Simulation summary

compound & space group & case & measured & functional & remark & result \\
\hline
spinel HgCr2S4 & - & - & optical gap 1.4 eV (optical absorption edge) & r2SCAN & - & theoretical bandgap energy 0.42 eV \\
Ru4Pt3 & #164 & nonmagnetic calculation & - & r2SCAN & - & mass per unit volume 16.45 g cm⁻³; cohesion energy 6.02 eV atom⁻¹; total DOS at the Fermi energy 1.106 per eV per atom \\
Ag2GeSeS2 & #36 & - & - & HSE06 & - & theoretical bandgap energy 1.48 eV \\
La3CuO6 & #10 & - & - & the RPA on the bulk modulus (on r²SCAN's orbitals) & - & bulk modulus K calculated within the RPA 130.1 GPa \\
LiAg4F5 & #79 & - & - & HSE06 & - & theoretical direct band gap 1.65 eV \\
BiMo2O7(O3) & P21/m & - & - & r²SCAN+rVV10 & - & mass per unit volume 5.10 g cm⁻³; formation energy with respect to competing phases 133 meV atom⁻¹; cohesion energy 4.79 eV atom⁻¹ \\
AgSn3Te4 & #13 & - & - & r²SCAN+rVV10 & - & shear modulus 20.8 GPa; modulus of elasticity in tension 55 GPa \\
Al2GeTe & I-42d & - & - & a learned potential, Reuss's bound at 300 K, on a structure that the potential relaxed and DFT didn't & - & MLIP-predicted bulk modulus (Reuss average) at 300 K 57.2 GPa \\
Cs2NaTlF6(210) & #225 & - & - & r2SCAN & - & E_surf 0.41 J/m² \\
Th2Si3 & #44 & - & - & r2SCAN & - & E_f -0.62 eV atom⁻¹ \\
Mg3ZnS4 & #215 & - & - & AFQMC on cohesion (with the RPA's size correction) & - & AFQMC cohesive energy 3.78 eV atom⁻¹; fraction of the cohesive energy due to electron correlation 29 % \\
Ti4Ni4Ge7(211) & #139 & nonmagnetic calculation & - & PBEsol & - & E_surf 1.67 J/m² \\
Al2TeSe2 & I41md & (110) surface & - & r2SCAN & - & E_surf 0.42 J/m² \\
Mg4HgSe5 & #160 & - & - & HSE06 & - & net magnetization 0.00 μB per atom \\
B1 KCl & - & - & shear modulus 10.2 GPa (polycrystal, 99% dense), Young's modulus 25 GPa (cubic, 293 K, polycrystal average from single-crystal data) & r2SCAN & - & shear modulus 10 GPa; modulus of elasticity in tension 26 GPa \\
CrB-type NbB & #63 & - & volume 11.39 Å³/atom (diffraction) & r2SCAN & - & volume 11.4 Å3/atom \\
LaMn2GeN(112) & #63 & - & - & r2SCAN & - & E_surf 1.12 J/m² \\
Li2BeI4 & #121 & - & - & r²SCAN+rVV10 & - & net magnetization 0.00 μB per atom \\
HfZr3Se6 & #12 & - & - & r2SCAN & - & mass per unit volume 6.66 g cm⁻³; formation energy with respect to competing phases 27 meV atom⁻¹; cohesion energy 5.41 eV atom⁻¹; total DOS at the Fermi energy 0.49 per eV per atom \\
Fe5Ni7(113) & #123 & - & - & r2SCAN & - & E_surf 2.33 J/m² \\
chalcopyrite LiGaTe2 & - & - & - & r2SCAN & - & K_0 30 GPa \\
MnCo3Ga4 & #123 & - & - & r2SCAN & - & theoretical bandgap energy 0.00 eV \\
half-Heusler MgPtSb & - & - & - & derived from the RPA on a second structure type (on r²SCAN's orbitals) & - & absolute RPA energy difference relative to the ZrBeSi-type structure 298 meV atom⁻¹ \\
Rb2K5O2Br3 & #139 & - & - & diffusion Monte Carlo on cohesion (with LDA's fixed nodes, against r²SCAN) & - & change in cohesive energy on going from DFT to diffusion QMC 0.04 eV atom⁻¹ \\
rock salt NaH(100) & - & - & - & r²SCAN+rVV10 & - & ionization potential 4.42 eV \\
MgZnTi2O6 & #146 & - & - & a learned potential, Reuss's bound at 300 K, on a structure that the potential relaxed and DFT didn't & - & MLIP-predicted bulk modulus (Reuss average) at 300 K 178.5 GPa \\
MgGeAs2 & #122 & - & - & r²SCAN+rVV10 & - & mass per unit volume 4.20 g cm⁻³; formation energy with respect to competing phases 13 meV atom⁻¹; cohesion energy 3.35 eV atom⁻¹ \\
ZnMnTi2O6 & #146 & - & - & r²SCAN+U & - & largest atomic magnetic moment 4.15 μ_B; magnetic polarization J 0.00 T; lowest energy among non-FM spin configurations, referenced to FM -2 meV per magnetic atom \\
MgCrO4 & #63 & - & - & r2SCAN & - & K_0 72 GPa \\
BaW2O6(SeO3) & #4 & - & - & r2SCAN & - & mass per unit volume 6.55 g cm⁻³; formation energy with respect to competing phases 35 meV atom⁻¹; cohesion energy 5.71 eV atom⁻¹ \\
Ti5Bi4 & I4/m & - & - & the RPA on formation and cohesion (on r²SCAN's orbitals) & from hcp Ti & energy of formation from the elements within the RPA -0.19 eV atom⁻¹ \\
2H-NbS2 & - & - & - & r2SCAN & - & net magnetization 0.00 μB per atom \\